1. Mo6Co7 mu phase, +2.4% uniaxial strain along [0001]: DFT (r2SCAN) average volume per atom 13.0 A^3/atom; vs measured: unstrained Mo6Co7 (R-3m): volume = 12.90 Å³/atom (diffraction)